Computed values

At the r2SCAN+D3(BJ)-ATM level, As substituting for S in LuSBr in Pmmn (1 in 8) shows a net spin moment of the cell of 1 μB and a largest spin moment on one atom of 0.489 μB.
At the DFT-r2SCAN level, Cr substituting for S (site 2 of 3) in HfS3 in P21/m (1 in 24) (remark: doubtful: the moment doesn't fit the electron count, so bands are partly filled on this k-mesh) shows a net spin moment of the cell of 4.667 μB and a largest spin moment on one atom of 3.593 μB.
According to DFT-r2SCAN, a neutral N interstitial in AlB<sub>3</sub>N<sub>4</sub> in P-43m (32-site supercell) has a net spin moment of the cell of 1 μB and a largest spin moment on one atom of 0.361 μB.
According to DFT-r2SCAN, CuAu-type PtNi has a net spin moment of the cell of 20.84 μB and a largest spin moment on one atom of 0.961 μB. In experiments on Ni0.5Pt0.5 (alloy, Fm-3m), the ordered moment is 0.28 μB (for Ni, magnetic diffuse neutron scattering).
At the DFT-PBEsol level, Fe on the Pd site in PdLa<sub>2</sub>BaO<sub>5</sub> in P4/mbm (1 of 4 replaced) shows a net spin moment of the cell of 4 μB and a largest spin moment on one atom of 3.267 μB.
At the PBEsol+SOC level, Pb on the La site in double perovskite La<sub>2</sub>MgGeO<sub>6</sub> (1 of 6 replaced) shows a net spin moment of the cell of 0.971 μB, a largest spin moment on one atom of 0.195 μB and a largest orbital moment on one atom, in size of 0.002 μB.
At the DFT-r2SCAN level, a neutral Co interstitial in CoCaF<sub>5</sub> in C2/c (28-site supercell) (remark: not the ground state) shows a net spin moment of the cell of 17 μB and a largest spin moment on one atom of 3.069 μB.
At the DFT-PBEsol level, Cl on the S site (site 7 of 7) in Pb<sub>5</sub>Mg<sub>3</sub>S<sub>7</sub>Se in Cm (1 of 21 replaced) (remark: doubtful) shows a net spin moment of the cell of 0.105 μB and a largest spin moment on one atom of 0.003 μB.
At the DFT (LDA) level, a neutral Zn-on-P antisite (4-fold site) in Ca3Cu2Zn2P4 in P-3m1 (44-atom cell) (remark: doubtful) shows a net spin moment of the cell of 0.000 μB and a largest spin moment on one atom of 0.000 μB.
According to DFT-r2SCAN, a neutral H-site vacancy in CdCaPH in P6<sub>3</sub>mc (32-site supercell) has a net spin moment of the cell of 1 μB and a largest spin moment on one atom of 0.113 μB.
According to vdW-DF-C09, a neutral Co-site vacancy in CoBaO<sub>2</sub> in P3<sub>1</sub>21 (36-site supercell) has a net spin moment of the cell of 26 μB and a largest spin moment on one atom of 2.517 μB.
At the DFT-PBEsol level, Mn on the Cu site in stannite SnCdCu<sub>2</sub>Te<sub>4</sub> (doped with 25% manganese) (remark: doubtful: the moment doesn't fit the electron count, so bands are partly filled on this k-mesh) shows a net spin moment of the cell of 4.24 μB and a largest spin moment on one atom of 3.967 μB.